Simulation summary

formula & symmetry & case & functional & volume [Å³/atom] & measured \\
\hline
CoCuAl2 & P4/mmm & - & PET-OMat-S (machine-learned potential) & 12.4 & - \\
TiPb3O6 & P4/mmm & - & LDA & 13.0 & - \\
Hf3Si3N8 & R3 & - & MACE-MPA-0+D3(BJ) (machine-learned potential) & 11.3 & - \\
hexagonal AgCuN & P6$_3$/mmc & - & GGA-PBE & 13.3 & - \\
hexagonal TaAl$_2$ & P6$_2$22 & - & AM05 & 16.4 & - \\
trigonal Sn$_5$C$_4$Ge & P3m1 & - & r2SCAN+rVV10 & 18.0 & - \\
orthorhombic TaHf$_2$NbSi$_4$ & Pmmm & - & GGA-PBEsol & 16.2 & - \\
alpha-NaS & - & 2 GPa & PET-OMAD-S (machine-learned potential) & 20.8 & NaS (R-3m) at ambient pressure: volume 26.23 Å³/atom (diffraction) \\
tetragonal Sc$_2$TaVO$_8$ & I$\bar{4}$ & - & MACE-MPA-0 (machine-learned potential) & 11.2 & - \\
monoclinic IrCoGe$_2$ & P2$_1$ & - & GGA-PBEsol & 13.4 & - \\
monoclinic CaZrPd$_4$P$_4$ & C2/m & under biaxial strain of +1% in the (100) plane & GGA-PBE & 16.4 & - \\
cubic CsLiMoO$_4$ & - & - & AM05 & 21.4 & - \\